- GeSe6Sn2 (R-3, #148), two-dimensional crystal, 2-layer slab: DFT (LDA) ionization potential 6.01 eV
- CTaW (P3m1, #156), B atom occupying a C lattice site, site fraction 1/9: DFT-PBEsol DOS within ~0.4 eV of EF 0.340 states/eV per atom
- Br6Cs2KRb3 (Cmmm, #65): DFT (LDA) highest Γ-point phonon frequency of the simulation cell 108.2 cm-1, alloy formation enthalpy from the P4/mmm parent compounds CsRbBr2 and RbKBr2 8.309 meV per atom
- wurtzite GaN (P63mc), neutral N vacancy, 36-atom cell: DFT-PBE (remark: doubtful) M_tot per cell 0.480 μB, maximum spin magnetic moment on a single atom 0.040 μB
- β-Ti3Au (Pm-3n), Li substituting for Au, 1 in 8: DFT (LDA) (remark: doubtful: it includes the strain energy of another functional's geometry) substitution energy E_sub 3.06 eV
- LuNi2Ge2 (I4/mmm): DFT-PBE average volume per atom 15.9 Å3/atom
- Mg3S2Te (P3m1), Al substituting for Mg (next to 1 S and 3 Te), 1 in 12: RPBE+D3 (remark: doubtful: it includes the strain energy of another functional's geometry) substitution energy E_sub 1.84 eV
- A15 Nb3Si (Pm-3n, #223): DFT-PBE (remark: doubtful: the average over energy may be far from the value at the Fermi level itself, and can even change the other way) DOS within ~0.4 eV of EF 1.013 states/eV per atom
- PtSi2Ti (Pmn21, #31), (100) facet, 3.6 Å thick film: PET-OMAD-S (machine-learned potential) surface energy per unit area 1.52 J/m2
- ordered YSc1.5In0.5N3 (Cm, #8), neutral Y-on-Sc antisite defect (site 3 of 3), periodic cell with 24 atoms: DFT-PBEsol average outward displacement of the defect's nearest neighbors 0.063 angstrom, maximum change in position of a host atom 0.072 angstrom
- C49 TiSi2 (Cmcm): DFT-PBEsol unit-cell edge length a 3.517 angstrom, b 13.35 angstrom, lattice parameter c 3.556 angstrom; vs lab value: TiSi2 (Cmcm): a = 3.55, b = 13.49, c = 3.55 Å (film, X-ray diffraction, on the paper's own axes)
- CuFeHf2O6 (R3, #146), neutral O vacancy (3-fold site), periodic cell with 40 atoms: DFT-PBE average outward displacement of the defect's nearest neighbors 0.201 angstrom, maximum change in position of a host atom 0.603 angstrom
- ZrSeTe (P-3m1), sheet, 3 layers: LDA (VWN) DOS within ~0.2 eV of EF 0.264 states/eV per atom
- ordered ScTa0.5Nb0.5O4 (Cm, #8): DFT (r2SCAN) computed band-gap energy 3.70 eV
- Cs2KGaCl6 (F-43m): DFT-PBEsol average volume per atom 33.5 Å3/atom
- As2Cd2Sr (P-3m1, #164), (10-11) facet, 3.4 Å thick film: DFT-PBE CBM depth below vacuum 3.09 eV
- ordered Cd0.5Zn0.5Se0.5Te0.5 (R3m, #160), Ga atom occupying a Zn lattice site, site fraction 1/7: MACE-MPA-0 (machine-learned potential) substitution energy E_sub 0.59 eV
- LiI, (110) film, about 10 Å thick, with Ag for the outermost Li: DFT (LDA) ionization potential 6.11 eV
- rutile (O2Ti), (110) facet, 12.9 Å thick film: rVV10 ionization potential 7.52 eV; vs lab value: ionisation energy 7.67 eV (single crystal, (110) face, UPS work function plus XPS valence-band edge)
- NNbPTa (P1, #1): DFT-PBEsol mean bond length at the N site for 6-fold coordination 2.370 angstrom
- AsIn5NP3 (Imm2, #44), (010) facet, 4.1 Å thick film: r2SCAN+D3(BJ) ionization potential 5.10 eV
- VW2, (001) film, about 13 Å thick ({110} on the underlying cubic axes), with Re for the outermost W: DFT-PBEsol computed band-gap energy 0.00 eV
- ordered LiTa0.5Nb0.5O3 (R3, #146), Ti atom occupying a Nb lattice site, site fraction 1/4: hybrid DFT (HSE06) computed max. energy gap near EF 4.597 eV, computed E_LUMO − E_HOMO 0.000 eV, M_tot per cell 1 μB, maximum spin magnetic moment on a single atom 0.126 μB
- HTaV (Cm, #8): WC DOS within ~0.2 eV of EF 0.608 states/eV per atom, average vF 4.575 10⁵ m/s
- Ba2Mn2OSe2F2 (I4/mmm), (100) surface, 4.2 Å film: AM05 net magnetization 1.11 μB per atom
- AlN (Fm-3m, #225), (110) facet, 15.7 Å thick film: DFT (r2SCAN) ionization potential 4.73 eV; vs lab value: AlN (P63mc): ionisation energy 9.5 eV (air-exposed epitaxial film, unchanged after sputter and anneal, synchrotron ARUPS)
- AgHfRbTe3 (P21/m, #11), (001) facet, 10.0 Å thick film: DFT-PBEsol computed lowest direct band-gap energy E_dir 0.747 eV
- Pt2Si (I4/mmm, #139), Ga atom occupying a Si lattice site, site fraction 1/8: DFT-PBEsol substitution energy E_sub 0.72 eV
- GeSe (Pnma, #62), neutral Se vacancy, 32-atom supercell at +2% (100) epitaxial strain: DFT (LDA) computed max. energy gap near EF 0.546 eV, computed E_LUMO − E_HOMO 0.546 eV; vs lab value: undoped GeSe (orthorhombic, Pnma): band gap 1.16 eV
- La2Sb (I4/mmm, #139): DFT-PBEsol unit-cell edge length a 4.573 angstrom, lattice parameter c 18.01 angstrom; vs lab value: a = 4.626, c = 18.06 Å (powder, 298 K, X-ray diffraction)
- Fe, thin film exposing the (001) face, thickness ≈ 7 Å, Mn substituted for the outermost Fe: DFT-PBE DOS within ~0.2 eV of EF 1.060 states/eV per atom, spin polarisation near the Fermi level 41.12 %, maximum spin magnetic moment on a single atom 3.478 μB
- ordered Sn0.25Ge0.375Si0.375 (Cm, #8): DFT-PBE arithmetic mean of the Voigt and Reuss shear moduli 33.20 GPa, E_Hill 83.31 GPa, Poisson's ratio νH in the Hill approximation 0.255, empirically estimated Vickers hardness 5.014 GPa